Calculated properties

crystal & space group & case & method & result & observed \\
\hline
GaAs–5% GaP solid solution with 10^19.05 cm⁻³ Be doping, grown at 850 °C (anion share 0.53) & - & - & r²SCAN & log10 of the holes per cm³ 18.94 & - \\
La$_2$ScRh$_3$ intermetallic & Immm, #71 & - & DFT (r2SCAN) & density 8.17 g/cm³; energy above competing phases 124 meV/atom; cohesive energy 5.48 eV/atom; states at Fermi level 0.50 per eV per atom & - \\
Ba$_2$Pd$_2$In intermetallic & C2/c, #15 & (100) face & DFT (r2SCAN) & work function 2.19 eV & - \\
calcium copper sulfide (Ca$_{26}$CuS$_{27}$) & I4/mmm, #139 & - & DFT (r2SCAN) & formation energy -2.35 eV per atom & - \\
praseodymium copper silicide (PrCuSi) & P6$_3$/mmc, #194 & - & DFT (r2SCAN) & formation energy -0.66 eV per atom & - \\
cubic perovskite CaCsF$_3$ & Pm$\bar{3}$m, #221 & - & a calculation of Ce³⁺'s light (PBEsol ΔSCF and a learned potential's force constants) & width of each of Ce³⁺'s two emission bands at 300 K 283 meV & - \\
4 nm thick TiN with Σ5(210) grain boundaries decorated with both Hf and S & - & - & PBE with saddles & log10 of the lifetime in hours 16.6; solution energy of copper 1.49 eV; migration barrier of copper 1.52 eV; boundary energy 0.190 J/m² & - \\
thallium bismuth chloride (TlBiCl$_6$) & C2/m, #12 & - & vdW-DF3-opt2 & volume 28.3 Å³ per atom & - \\
NaGe$_2$N$_3$ & Cmc2$_1$, #36 & H interstitial & r²SCAN, against HSE06's band edges & interstitial hydrogen's donor level below the conduction-band bottom 0.51 eV; defect's acceptor level, above the valence-band top 3.50 eV; defect's deepest level, from the nearer band edge 0.51 eV & - \\
defect chalcopyrite ZnGa2Se4 & I-4 & - & r²SCAN+rVV10 & volume 23.7 Å³ per atom & - \\
Si: silicon with 2 P added and 1 Si removed, structure 40f293 & - & - & PBEsol & energy from the start -0.40 eV & - \\
K2MoO4 & Fddd & - & DFT-PBEsol & volume 19.2 Å³ per atom & K2MoO4 (C2/m): volume 18.21 Å³/atom (diffraction) \\